## HfMn6Ge6 (P6/mmm)
PET-OMat-S (machine-learned potential) results
formation energy per atom: -0.31 eV per atom

## cubic TiCaO3
PET-OMAD-S (machine-learned potential) results
volume: 11.3 A^3/atom
expt.: TiCaO3 (Pnma): volume = 11.18 Å³/atom (298 K, diffraction)

## BiNaS2 (I41/amd, tetragonal), +2.4% axial strain in the [100] direction
LDA results
c: 11.40 Å
density ρ: 5.437 g/cm³
average nearest-neighbour interatomic distance: 2.773 Å
shortest S–neighbor distance in the first coordination shell: 2.766 Å
maximum first-shell S–neighbour separation r_max: 2.930 Å
average transverse strain: -0.338 %

## ZrSiSe (P4/nmm, tetragonal), in the ZrSiS lattice
PBEsol results
average nearest-neighbour interatomic distance: 2.613 Å
mean distance d_avg of the 5 nearest atoms from the Se site: 2.712 Å

## phenacite-type Ge3N4
PET-OMat-S (machine-learned potential) results
lowest zone-center optical phonon frequency (negative if imaginary): 112.2 cm-1

## rutile SnO2 (P42/mnm, tetragonal), under biaxial strain of +1.6% in the (001) plane
PBE results
volume: 12.9 A^3/atom
expt.: unstrained SnO2 (P42/mnm): volume = 11.91 Å³/atom (diffraction)

## K2SbNbO6 (Pm, monoclinic), +3% shear deformation between [100] and [010]
PBEsol results
remark: doubtful: it relaxed to a cell whose proportions differ from the given one's by over 8%
hole conductivity effective mass (directional harmonic mean): 1.210 mₑ
energy relative to the unstrained structure: 3.637 meV per atom
shear component of the stress tensor: 2.931 GPa

## P4S5 (P21/m), +0.75% uniaxial strain along [001]
rev-vdW-DF2 results
volume: 22.6 A^3/atom
expt.: unstrained P4S5 (P21/m): volume = 23.20 Å³/atom (diffraction)

## InAlN2 (P3m1)
r2SCAN results
volume: 12.9 A^3/atom

## BiSbSe3, sheet, +0.75% biaxial strain in its plane
r²SCAN+D4 results
energy relative to the unstrained structure: 0.887 meV per atom
avg. in-plane σ2D (tension > 0): 0.716 N/m

## NaAs (P212121), at 1 GPa
PBE0@PBE results
remark: doubtful: the cell may not be fully relaxed
theoretical lowest direct band-gap energy E_dir: 1.819 eV

## Nb4S6SeTe (P3m1, trigonal)
GFN1-xTB (tight binding) results
lowest zone-center optical phonon frequency (negative if imaginary): -31.56 cm-1

## δ-WN (P-6m2)
PBEsol results
volume: 10.1 A^3/atom
expt.: volume = 10.23 Å³/atom (diffraction)

## HgMg2Se2S (Cmc21, orthorhombic)
optB88-vdW results
hole conductivity effective mass (directional harmonic mean): 0.439 mₑ

## TiSi2O6 (C222), +0.75% biaxial strain in the (001) plane
r2SCAN results
volume: 15.7 A^3/atom

## W2NbTaAs8 (Cm, monoclinic)
PET-MAD-S 1.6 (machine-learned potential) results
K0: 121 GPa

## Ni2PI (P-6m2, hexagonal)
r2SCAN results
D(E) averaged from about 0.2 eV below to about 0.2 eV above EF: 0.773 states/eV per atom
average electron speed at the Fermi level: 3.488 10⁵ m/s

## pyrite-type HInO2
PBEsol results
theoretical electronic band gap: 1.69 eV
expt.: HInO2 (Pmn21): optical gap = 3.7 eV (at an unstated temperature, by diffuse reflectance, on a powder)

## rock-salt VH (Fm-3m)
PBEsol results
volume: 7.4 A^3/atom

## MoAlN2 (P3m1)
PBE results
K0: 207 GPa

## V3Tl3Mn2O14 (P31m, trigonal)
PBE+U results
volume: 16.5 A^3/atom

## defect chalcopyrite Al2CdTe4, under biaxial strain of -3% in the (001) plane
LDA results
hole conductivity effective mass (directional harmonic mean): 0.254 mₑ
energy relative to the unstrained structure: 8.024 meV per atom
average in-plane stress (tensile positive): -1.463 GPa

## CoCl2, 2D sheet
LDA (VWN)+U results
net magnetic moment μ: 1.00 Bohr magnetons per atom

## ZnCa3O4 (Imm2, orthorhombic)
PBE results
theoretical lowest direct band-gap energy E_dir: 2.135 eV

## hexagonal GaS
HSE06@PBE results
theoretical electronic band gap: 2.27 eV
expt.: band gap = 2.59 eV (beta polytype, hexagonal, 77 K)

## high quartz (SiO2)
AM05 results
total-energy difference E − E_Cmcm: -25.33 meV per atom

## Si11C (Cm, monoclinic), +3% shear deformation between [010] and [001]
MEAM (force field) results
energy relative to the unstrained structure: 2.829 meV per atom
shear component of the stress tensor: 1.655 GPa

## NbOS, 2D sheet, under an in-plane biaxial strain of +1.2%
PET-OMat-S (machine-learned potential) results
energy relative to the unstrained structure: 4.634 meV per atom
avg. in-plane σ2D (tension > 0): 2.116 N/m

## Mo7NbN8 (P3m1, trigonal), -3% axial strain in the [0001] direction
LDA results
D(E) averaged from about 0.4 eV below to about 0.4 eV above EF: 0.425 states/eV per atom

## Ga4Ti5 (P63/mcm, hexagonal), under biaxial strain of -0.8% in the (0001) plane
r2SCAN results
volume: 15.7 A^3/atom
expt.: unstrained Ga4Ti5 (P63/mcm): volume = 16.21 Å³/atom (diffraction)

## tetragonal TlSe
LDA results
G_VRH: 17.20 GPa
polycrystalline Young's modulus (Hill): 44.30 GPa
C11: 51.25 GPa
C12: 18.19 GPa
C13: 25.62 GPa
C33: 83.08 GPa

## NiPd2PtSi2 (P-4m2, tetragonal)
PBEsol results
lattice parameter a: 3.978 Å
c: 5.505 Å
density ρ: 9.966 g/cm³
average nearest-neighbour interatomic distance: 2.408 Å
shortest Pd–neighbor distance in the first coordination shell: 2.386 Å
maximum first-shell Pd–neighbour separation r_max: 2.813 Å